DFT results

At the DD-PBE0 level, YSc2In2N5 (space group Cm) (+4.5% biaxial strain in the (001) plane) shows a computed lowest direct band-gap energy E_dir of 2.166 eV.
At the HSE06 level, SiC (space group P-6m2) (+0.5% uniaxial strain along [11-20]) shows a computed lowest direct band-gap energy E_dir of 2.787 eV. As measured, unstrained SiC (3C, F-43m) has a smallest direct gap of 6.0 eV (298 K).
According to SCAN, Sn4S7Se (space group R3m) (at 6 GPa) has a computed lowest direct band-gap energy E_dir of 1.064 eV.
At the N12 level, KCaBN2 (space group I-4m2) shows a computed lowest direct band-gap energy E_dir of 1.790 eV.
At the AM05 level, Rb2TiBr4I2 (space group C2/m) shows a computed lowest direct band-gap energy E_dir of 1.288 eV.
According to LDA, Mg3MoP4 (space group Pmn21) has a computed lowest direct band-gap energy E_dir of 0.837 eV.
At the HSE06 level, GeSi2 (space group I41/amd) (+2% uniaxial strain along [100], other dimensions held) shows a computed lowest direct band-gap energy E_dir of 0.977 eV.
At the r²SCAN level, AlPSSe3 (space group P1) shows a computed lowest direct band-gap energy E_dir of 2.070 eV.
At the HSEsol level, Ga2TeS (space group P-3m1) (+6.75% shear strain between [1-100] and [0001]) shows a computed lowest direct band-gap energy E_dir of 1.389 eV.
According to DSH, Mg2CdHg4S7 (space group R3m) (+1% biaxial strain in the (0001) plane) has a computed lowest direct band-gap energy E_dir of 1.413 eV.
At the HSE06 level, PbO (space group P63mc) shows a computed lowest direct band-gap energy E_dir of 2.826 eV. In experiments on PbO (P4/nmm), the smallest direct gap is 2.84 eV (300 K, optical absorption).
At the DD-RSH-CAM level, Mg2InPN4 (space group Pmn21) shows a computed lowest direct band-gap energy E_dir of 4.028 eV.